First-principles data

When cubic Ba1 Cu3 Se3(111) surface [Pm-3n, #223] is calculated with DFT-r2SCAN, the surface energy is 0.32 J/m².
When MgMoN2 [P63/mmc] is calculated with DFT-r2SCAN, the energy of formation is -1.08 eV per atom.
When tetragonal S1 Si3 Th4 [I4/mmm, #139] is calculated with r2SCAN+rVV10, the shear modulus is 53 GPa and the Young's modulus is 135 GPa.
When orthorhombic Cu1 Rh1 Zr1 [Cmcm, #63] is calculated with DFT-PBEsol, the net moment is 0.00 μB per atom.
We ran DFT-r2SCAN on ScPt2 [I41/amd] and found that its shear modulus is 83 GPa and its Young's modulus is 217 GPa.
When cubic Mo3 V1 [Fm-3m, #225] is calculated with DFT-r2SCAN, the spin polarisation of the current, negative for the minority spin is 0.00 %, the lowest plasma frequency of any direction is 7.44 eV, the highest plasma frequency of any direction is 7.44 eV, the resistivity times mean free path is 7.5 10⁻¹⁶ Ω m², the resistivity times mean free path, along the best axis is 7.5 10⁻¹⁶ Ω m² and the resistivity times mean free path, along the worst axis is 7.5 10⁻¹⁶ Ω m².
When tetragonal O6 Sn2 Zr1 [P42/mnm, #136] is calculated with Boltzmann equation in r2SCAN, the share of the lattice thermal conductivity that is tunnelling between modes at 300 K by the Boltzmann equation in r2SCAN is 2.15 %, the ratio of the best direction's lattice thermal conductivity to the worst's at 300 K by the Boltzmann equation in r2SCAN is 1.31, the lattice thermal conductivity in r2SCAN at 300 K in the worst direction is 22.7 W/(m K), the mean width of the phonons, as a share of their frequency, at 300 K by the Boltzmann equation in r2SCAN is 1.14 % and the mean lattice thermal conductivity at 300 K by the Boltzmann equation in r2SCAN is 25.07 W/(m K).
We ran DFT-r2SCAN on rhombohedral S2 Te1(0001) surface [R-3m, #166] and found that its surface energy is 0.04 J/m².
When hexagonal In1 O3 Y1 [P63cm, #185] is calculated with strained cells' levels (r2SCAN, without spin-orbit coupling), the electrons' deformation potential is 2.8 eV.
Experiment gives Cd0.25Zn0.75Se (alloy, F-43m) a band gap of 2.46 eV (film, 15 K, photoluminescence). We ran DFT-HSE06 on cubic ordered Cd0.25Zn0.75Se [P-43m, #215] and found that its theoretical least direct gap is 2.10 eV.
We ran Boltzmann equation in the hybrid HSE06 on monoclinic Mn1 O6 Si2 Zn1 [P21/c, #14] (temperature: 300) (remark: without scattering by spins) and found that its mean lattice thermal conductivity in HSE06 at 300 K is 2.77 W/(m K), its lattice thermal conductivity in its worst direction at 300 K by the Boltzmann equation in HSE06 is 1.80 W/(m K) and its ratio of the best direction's lattice thermal conductivity to the worst's at 300 K by the Boltzmann equation in HSE06 is 2.59.
When orthorhombic Cd1 In1 Sb1 Te1(010) surface [Pmn21, #31] is calculated with DFT-r2SCAN, the surface energy is 0.25 J/m².
As measured, Pt1 Ta1 (phase not stated) has a band gap of 0 eV (a metal, no gap). We ran DFT-PBEsol on orthorhombic Pt1 Ta1 [Pmma, #51] and found that its theoretical band gap is 0.00 eV.
We ran r2SCAN+U on La4MgMo2O12 [C2/m] and found that its bulk modulus is 121 GPa.
We ran DFT-r2SCAN on orthorhombic La3 Sb1 Se2 [Immm, #71] and found that its net moment is 0.00 μB per atom.
We ran r2SCAN, from the optical spectrum on tetragonal Co1 Ga1 Hf4 [P4/nbm, #125] and found that its plasma energy of the free electrons is 3.23 eV.